First-principles data

| Formula | Symmetry | System | Functional | Remark | Result | expt. |
|---|---|---|---|---|---|---|
| AlGa2PAs2 | Imm2 | ε_biax = -1% in the (001) plane | mBJ | doubtful | CBM effective mass 0.36 m₀ | - |
| Bi | Pm-3m | at 10 GPa | PET-OMAD-S (machine-learned potential) | - | atomic volume 29 Å³ per atom | Bi (R-3m) at ambient pressure: volume = 35.07 Å³/atom (78 K, diffraction) |